DFT results

| compound | space group | system | method | remark | result | experimental value |
|---|---|---|---|---|---|---|
| Sr2TiSnO6 | I4/m | +1.5% axial strain along [001] at fixed cross-section | rigid-ion Morse (force field) | doubtful | energy relative to the unstrained structure 2.246 meV atom⁻¹; stress along the uniaxial loading direction (positive for tension) 3.649 GPa | - |
| LiScTe2 | R3m | - | SevenNet-0 (machine-learned potential) | - | heat of formation -1.01 eV atom⁻¹ | - |
| Fe8Co7Ni | P4/mmm | ε_biax = +0.5% in the (001) plane | EAM (force field) | - | energy relative to the unstrained structure 0.224 meV atom⁻¹; direction-averaged in-plane stress σ_ip (positive for tension) 0.623 GPa | - |
| Bi2SSeTe | - | freestanding sheet, in-plane strain: +0.75%, biaxial | PBEsol | - | theoretical minimum direct band gap 1.297 eV | - |
| ordered Cd0.5Hg0.5S | Cm | +0.5% axial strain in the [100] direction | r2SCAN | - | d_max from Cd to its first coordination shell 2.556 Å; average Poisson strain -0.186 % | - |
| SnSi2 | Cm | - | PBE | - | average volume per atom 25.0 Å³ per atom | - |
| zinc blende GaN | F-43m | - | PBEsol | - | theoretical energy gap 1.48 eV | band gap 3.3 eV (zincblende, low temperature) |
| TaVN2 | P-6m2 | -2% biaxial strain in the (0001) plane | r2SCAN | - | frequency of the lowest Γ-point optical mode (negative values denote imaginary frequencies) 232.2 cm-1 | - |
| Cd2SeTe | R3m | +3% biaxial strain in the (0001) plane | r²SCAN+D4 | - | average volume per atom 32.8 Å³ per atom | - |
| MgTiS3 | P1 | +0.75% shear strain between [100] and [010] | LDA | - | energy relative to the unstrained structure 0.107 meV atom⁻¹; shear stress τ 0.242 GPa | - |
| TiNI | - | freestanding sheet, uniaxial strain ε_xx = +2%, x ∥ shortest lattice vector | PBEsol | - | electron work function 5.52 eV | - |
| MgI2 | - | freestanding sheet | WC | - | theoretical energy gap 3.61 eV | - |
| Al2O3 | Pna2_1 | - | r2SCAN | - | average volume per atom 9.0 Å³ per atom | volume 9.03 Å³/atom (diffraction) |
| rutile WO2 | P4_2/mnm | - | PBEsol | - | DOS within ~0.2 eV of E_F 0.294 states/eV per atom; Voigt–Reuss–Hill shear modulus 157.9 GPa; VRH-averaged elastic modulus E 405.5 GPa; C11 456.0 GPa; C12 345.5 GPa; C13 169.8 GPa | - |
| EuCaGe | Pnma | - | PBE+U | - | magnetization M 0.00 μ_B/atom | - |
| ZnSc2O4 spinel | - | - | MACE-MPA-0 (machine-learned potential) | - | average volume per atom 12.2 Å³ per atom | - |
| TiSiO4 | Cmmm | - | r²SCAN+D3(BJ) | - | average volume per atom 9.0 Å³ per atom | - |
| WTi2VS8 | Cmm2 | - | PBEsol | - | average volume per atom 18.1 Å³ per atom | - |
| barium monoferrite (BaFe2S4) | - | -1% axial strain in the [100] direction | LDA | - | magnetization M 0.00 μ_B/atom | - |
| bcc Ni | - | - | PBEsol | - | DOS within ~0.2 eV of E_F 1.666 states/eV per atom; mean magnitude of the group velocity on the Fermi surface 2.631 10⁵ m/s; degree of spin polarisation around E_F -69.53 %; largest local spin magnetic moment μ_spin 0.562 Bohr magnetons | Ni (Fm-3m): ordered moment 0.6 μB (for Ni, reduced to saturation at 0 K) |
| hexagonal close-packed Y | - | - | MACE-MPA-0 (machine-learned potential) | - | frequency of the lowest Γ-point optical mode (negative values denote imaginary frequencies) 89.83 cm-1 | - |
| Li2NbBiO6 | R-3 | -1.5% axial strain in the [0001] direction | PBEsol | - | orientationally averaged effective hole mass (harmonic average) 2.014 m_0; energy relative to the unstrained structure 1.212 meV atom⁻¹; stress along the uniaxial loading direction (positive for tension) -2.117 GPa | - |
| purple plague (AuAl2) | Fm-3m | at the lattice parameters of AuGa2 | PBEsol | - | Debye temperature from elastic constants 289.9 K | unstrained AuAl2 (CaF2 type, Fm-3m): Debye temperature 297 K (calorimetric, from 1.4-4.2 K heat capacity, low-temperature calorimetry) |
| ordered Sc0.75Al0.25N | C2/m | ε_biax = -1.6% in the (001) plane | PBEsol | - | unit-cell parameter a 10.07 Å; unit cell dimension b 3.043 Å; cell length c 5.421 Å; density ρ 4.411 g cm⁻³; mean nearest-neighbour distance 2.129 Å; minimum first-shell distance around Sc 2.156 Å | - |